Calculated properties

- marcasite-type RuTe2 (Pnnm): PET-OMat-S (machine-learned potential) V/N 23.4 Å^3/atom; vs measured: volume 22.66 Å³/atom (diffraction)
- ZrSi2N4 (Fd-3m): PET-OMAD-S (machine-learned potential) V/N 10.1 Å^3/atom